First-principles data

Experimentally, bulk MoP2 (orthorhombic Cmc21) has a band gap of 0 eV (metallic, no gap). With DFT-LDA, we obtain for the (100) face of molybdenum diphosphide (space group #12) (14.7 Å slab) a calculated band gap of 0.00 eV.
With DFT (PBEsol), we obtain for the (010) face of Hf2TiMoC4 (space group #12) (6.3 Å slab) a calculated band gap of 0.00 eV.
With r²SCAN+rVV10, we obtain for Ti4CN3 (space group #221) a calculated band gap of 0.00 eV.
With r2SCAN meta-GGA, we obtain for ReSTe (space group #216) a calculated band gap of 0.30 eV.
With DFT (PBEsol), we obtain for the (100) face of Ga3PAs2 (space group #44) (3.9 Å slab) a calculated band gap of 1.60 eV.
Calculations on the (110) face of half-Heusler TiPtGe (space group #216) (10.6 Å slab) with DFT (PBE) (remark: doubtful: the gap is so narrow that the bands may be crossed or inverted) yield a calculated band gap of 0.05 eV.
Experiment gives bulk CuSbS2 (phase not stated) a band gap of 1.55 eV (300 K, indirect, optical absorption). With DFT (PBEsol), we obtain for the (100) face of copper antimony disulfide (space group #31) (5.8 Å slab) a calculated band gap of 0.00 eV.
Calculations on the (11-20) face of Ga2AlSb3 (space group #156) (4.4 Å slab) with HSE06@PBE yield a calculated band gap of 1.65 eV.
In experiments on bulk HfO2 (P21/c), the band gap is 5.9 eV. Calculations on the (100) surface of HfO2 (space group P42/nmc) (5.4 Å film) with rev-vdW-DF2 yield a calculated band gap of 2.61 eV.
In the lab, bulk PbS (galena, Fm-3m) shows a band gap of 0.4 eV. Calculations on the (001) face of galena (lead sulfide) (11.8 Å slab) with DFT (PBE) yield a calculated band gap of 1.32 eV.
Experiment gives AlAu2 (phase not stated) a band gap of 0 eV (metallic, no gap). Calculations on MoSi2-type AlAu2 with DFT (PBEsol) yield a calculated band gap of 0.00 eV.
Calculations on the (10-10) face of CoCuSn2 (space group #164) (10.3 Å slab) with DFT (PBE) yield a calculated band gap of 0.00 eV.
Calculations on TaNbWP3 (space group Amm2) with DFT (PBEsol) yield a calculated band gap of 0.00 eV.
With DFT (PBEsol), we obtain for the (10-10) face of Pt2CuAl6 (space group #164) (14.3 Å slab) a calculated band gap of 0.00 eV.
As measured, bulk Al2O3 (hR10, R-3c) has a band gap of 8.7 eV (ceramic, >99% purity). Calculations on the (0001) face of sapphire (alumina) (6.6 Å slab) with HSE06@PBE yield a calculated band gap of 6.59 eV.
Experiment gives HfB2 (P6/mmm) a band gap of 0 eV (a metal, no gap). Calculations on AlB2-type hafnium diboride (space group #191) with optB88-vdW yield a calculated band gap of 0.00 eV.
Calculations on a nanosheet of copper(I) sulfate (space group #70) (1-layer-thick film) with PBE0+D3(BJ)-ATM yield a calculated band gap of 4.52 eV.
Calculations on NaLiNb2O6 (space group R3) with WC yield a calculated band gap of 3.14 eV.
Calculations on a sheet of Sn2AsPCl2 (space group Pm) (3 layers) with rVV10 yield a calculated band gap of 0.00 eV.
Calculations on a (110)-cut slab of cadmium telluride (ca. 9 Å thick, outermost tellurium exchanged for selenium) with HSE06@PBE yield a calculated band gap of 1.72 eV.
Calculations on NaLiC2 (space group #44) with HSE06@PBE yield a calculated band gap of 4.71 eV.
With optB86b-vdW, we obtain for the (100) surface of Sc4AlN5 (space group C2/m) (4.5 Å film) a calculated band gap of 0.00 eV.
With DFT (PBEsol), we obtain for a (110) film of InN (about 8 Å thick, with Ga for the outermost In) a calculated band gap of 0.00 eV.
With DFT-LDA, we obtain for a nanosheet of SnZnS2 (space group #160) (2-layer-thick film) a calculated band gap of 1.05 eV.